Simulation summary

Formula, Symmetry, Case, observed, Method, Calculated band gap [eV]
YScAlN3, P3m1, -, -, B3LYP, 1.83
B1 NaF, -, "ε_[110] = -2%, uniaxial", unstrained NaF (Fm-3m): band gap 11.5 eV, PBE0@PBE, 9.29
RbYS2, R-3m, +1.6% biaxial strain in the (0001) plane, "RbYS2 (R-3m): band gap 4.04 eV (doped, band edge in photoluminescence excitation)", HSE06@PBE, 3.44
Zn2SeTe, #115, "under uniaxial strain of +3% in the [001] direction, other dimensions fixed", "unstrained ZnSe0.5Te0.5 (alloy, F-43m): band gap 2.12 eV", PBEsol, 0.78